La2Rh2Au (#65) by r2SCAN → plasma frequency 3.8 eV, rms electron speed at EF 0.51 ×10⁶ m/s, total DOS at the Fermi level (both spins) 0.51 per eV per atom, electron-phonon coupling strength 0.66, transport e-ph coupling strength (λtr) 0.64, median phonon energy weighted by α_tr²F(ω)/ω 6.1 meV
YNi4P2 (#136) by r2SCAN → plasma frequency 2.6 eV, rms electron speed at EF 0.22 ×10⁶ m/s, ω_log 22 meV, α²F(ω)/ω-weighted RMS phonon energy 26 meV, EPC constant λ × second moment of the phonon energy ⟨ω²⟩ 210 meV², phonon energy at which the cumulative electron-phonon coupling λ(ω) reaches half its total 21 meV
SrIr2Ge2 (#139) by PBEsol with spin–orbit coupling → plasma frequency 3.8 eV, rms electron speed at EF 0.63 ×10⁶ m/s, ω_log 14 meV, α²F(ω)/ω-weighted RMS phonon energy 17 meV, EPC constant λ × second moment of the phonon energy ⟨ω²⟩ 68 meV², phonon energy at which the cumulative electron-phonon coupling λ(ω) reaches half its total 13 meV
Ni2In3 (#164) by r2SCAN → plasma frequency 5.2 eV, rms electron speed at EF 0.76 ×10⁶ m/s, total DOS at the Fermi level (both spins) 0.31 per eV per atom, electron-phonon coupling strength 0.16, transport e-ph coupling strength (λtr) 0.17, median phonon energy weighted by α_tr²F(ω)/ω 16 meV
TaRh3Al2 (#123) by r2SCAN → plasma frequency along the a axis 5.5 eV, plasma energy along the c axis 5.3 eV
Hf2N (P-3m1) by r2SCAN → plasma frequency along the a axis 4.1 eV, plasma energy along the c axis 4.5 eV
YbMgGa4 (#187) by r2SCAN → plasma frequency along the a axis 3.4 eV, plasma energy along the c axis 2.1 eV
Hf4BN3 (#221) by PBEsol with spin–orbit coupling → plasma frequency 5.6 eV, rms electron speed at EF 0.72 ×10⁶ m/s, total DOS at the Fermi level (both spins) 0.27 per eV per atom, electron-phonon coupling strength 0.52, transport e-ph coupling strength (λtr) 0.63, median phonon energy weighted by α_tr²F(ω)/ω 21 meV
YPtSn (P-62m) by PBEsol with spin–orbit coupling → plasma frequency 2.8 eV, rms electron speed at EF 0.45 ×10⁶ m/s, total DOS at the Fermi level (both spins) 0.31 per eV per atom, electron-phonon coupling strength 0.20, transport e-ph coupling strength (λtr) 0.24, median phonon energy weighted by α_tr²F(ω)/ω 10 meV
Sr2Pd4ZnSi3 (#115) by r2SCAN → plasma frequency 4.7 eV, rms electron speed at EF 0.57 ×10⁶ m/s, total DOS at the Fermi level (both spins) 0.48 per eV per atom, electron-phonon coupling strength 0.68, transport e-ph coupling strength (λtr) 0.75, median phonon energy weighted by α_tr²F(ω)/ω 9.0 meV
Y3Ru (#62) by r2SCAN → plasma frequency along the a axis 1.7 eV, plasma energy ħω_p in the b direction 2.0 eV, plasma energy along the c axis 1.9 eV
LaNiP (#194) by r2SCAN → plasma frequency 2.4 eV, rms electron speed at EF 0.29 ×10⁶ m/s, total DOS at the Fermi level (both spins) 0.50 per eV per atom, electron-phonon coupling strength 0.33, transport e-ph coupling strength (λtr) 0.33, median phonon energy weighted by α_tr²F(ω)/ω 16 meV
Mo2Zn9Ga3 (#164) by r2SCAN → plasma frequency along the a axis 4.0 eV, plasma energy along the c axis 4.4 eV
Ho2NiAs2 (#194) by r2SCAN → plasma frequency 2.1 eV, rms electron speed at EF 0.41 ×10⁶ m/s, ω_log 11 meV, α²F(ω)/ω-weighted RMS phonon energy 15 meV, EPC constant λ × second moment of the phonon energy ⟨ω²⟩ 54 meV², phonon energy at which the cumulative electron-phonon coupling λ(ω) reaches half its total 11 meV
TmPt2Sn (#194) by r2SCAN → plasma frequency 4.9 eV, rms electron speed at EF 0.66 ×10⁶ m/s, ω_log 11 meV, α²F(ω)/ω-weighted RMS phonon energy 13 meV, EPC constant λ × second moment of the phonon energy ⟨ω²⟩ 52 meV², phonon energy at which the cumulative electron-phonon coupling λ(ω) reaches half its total 12 meV
hexagonal osmium diboride by PBEsol with spin–orbit coupling → plasma frequency 3.5 eV, rms electron speed at EF 0.38 ×10⁶ m/s, total DOS at the Fermi level (both spins) 0.28 per eV per atom, electron-phonon coupling strength 0.52, transport e-ph coupling strength (λtr) 0.53, median phonon energy weighted by α_tr²F(ω)/ω 17 meV; vs observed: OsB2 (orthorhombic, Pmmn): electron–phonon coupling constant = 0.41 (ceramic, by McMillan's formula, heat capacity and Tc)
MnIr5 (P2/m) by PBEsol → Drude plasma frequency for carriers of each spin separately 4.3 eV, Fermi-level DOS for each spin direction 0.39 per eV per atom, electron-phonon coupling strength for carriers of either spin 0.41, transport EPC parameter in each spin channel 0.43
BaIn2 (Imma) by r2SCAN → plasma frequency 2.2 eV, rms electron speed at EF 0.55 ×10⁶ m/s, total DOS at the Fermi level (both spins) 0.20 per eV per atom, electron-phonon coupling strength 0.18, transport e-ph coupling strength (λtr) 0.18, median phonon energy weighted by α_tr²F(ω)/ω 9.4 meV
Sr4RhZn3 (#25) by r2SCAN → plasma frequency along the a axis 4.2 eV, plasma energy ħω_p in the b direction 3.0 eV, plasma energy along the c axis 1.9 eV
Ca2Pt3ZnSi4 (#115) by r2SCAN → plasma frequency 5.3 eV, rms electron speed at EF 0.72 ×10⁶ m/s, total DOS at the Fermi level (both spins) 0.36 per eV per atom, electron-phonon coupling strength 0.56, transport e-ph coupling strength (λtr) 0.58, median phonon energy weighted by α_tr²F(ω)/ω 10 meV
BaIr2GaAs (I4mm) by PBEsol with spin–orbit coupling → plasma frequency along the a axis 2.6 eV, plasma energy along the c axis 3.7 eV
La7Pd3 (#186) by r2SCAN → plasma frequency 1.9 eV, rms electron speed at EF 0.21 ×10⁶ m/s, total DOS at the Fermi level (both spins) 0.93 per eV per atom, electron-phonon coupling strength 0.82, transport e-ph coupling strength (λtr) 0.81, median phonon energy weighted by α_tr²F(ω)/ω 7.0 meV
LaScNi2Si2 (#164) by r2SCAN → plasma frequency along the a axis 4.0 eV, plasma energy along the c axis 3.4 eV
Pt2Al3 (P-3m1) by PBEsol with spin–orbit coupling → plasma frequency 5.2 eV, rms electron speed at EF 0.96 ×10⁶ m/s, ω_log 20 meV, α²F(ω)/ω-weighted RMS phonon energy 27 meV, EPC constant λ × second moment of the phonon energy ⟨ω²⟩ 130 meV², phonon energy at which the cumulative electron-phonon coupling λ(ω) reaches half its total 18 meV
o-triiron boride by PBEsol → Drude plasma energy ħω_p in the majority-spin channel 1.6 eV, majority-spin electronic density of states N_↑(EF) 0.52 per eV per atom, majority-spin electron–phonon coupling constant λ 0.35, λtr (majority spin) 0.36, plasma frequency of the minority-spin carriers 1.4 eV, λep (minority spin) 0.79
DyAl (#57) by r2SCAN → plasma frequency 2.3 eV, rms electron speed at EF 0.30 ×10⁶ m/s, total DOS at the Fermi level (both spins) 0.52 per eV per atom, electron-phonon coupling strength 0.31, transport e-ph coupling strength (λtr) 0.32, median phonon energy weighted by α_tr²F(ω)/ω 12 meV
Pd5TlP (P4/mmm) by r2SCAN → plasma frequency 3.3 eV, rms electron speed at EF 0.68 ×10⁶ m/s, total DOS at the Fermi level (both spins) 0.14 per eV per atom, electron-phonon coupling strength 0.13, transport e-ph coupling strength (λtr) 0.13, median phonon energy weighted by α_tr²F(ω)/ω 12 meV
half-Heusler MgCuSn by PBEsol with spin–orbit coupling → plasma frequency 6.9 eV, rms electron speed at EF 1.02 ×10⁶ m/s, ω_log 15 meV, α²F(ω)/ω-weighted RMS phonon energy 19 meV, EPC constant λ × second moment of the phonon energy ⟨ω²⟩ 91 meV², phonon energy at which the cumulative electron-phonon coupling λ(ω) reaches half its total 17 meV
YAlGe (#63) by r2SCAN → plasma frequency 4.2 eV, rms electron speed at EF 0.70 ×10⁶ m/s, total DOS at the Fermi level (both spins) 0.28 per eV per atom, electron-phonon coupling strength 0.29, transport e-ph coupling strength (λtr) 0.30, median phonon energy weighted by α_tr²F(ω)/ω 20 meV
Sc2HfAl9 (#123) by r2SCAN → plasma frequency 5.5 eV, rms electron speed at EF 0.80 ×10⁶ m/s, ω_log 26 meV, α²F(ω)/ω-weighted RMS phonon energy 30 meV, EPC constant λ × second moment of the phonon energy ⟨ω²⟩ 240 meV², phonon energy at which the cumulative electron-phonon coupling λ(ω) reaches half its total 30 meV
Zr3Cu4Si4 (Immm) by r2SCAN → plasma frequency 3.5 eV, rms electron speed at EF 0.40 ×10⁶ m/s, total DOS at the Fermi level (both spins) 0.44 per eV per atom, electron-phonon coupling strength 0.46, transport e-ph coupling strength (λtr) 0.50, median phonon energy weighted by α_tr²F(ω)/ω 17 meV
Er2Mg2Ru (#139) by r2SCAN → plasma frequency along the a axis 4.5 eV, plasma energy along the c axis 5.2 eV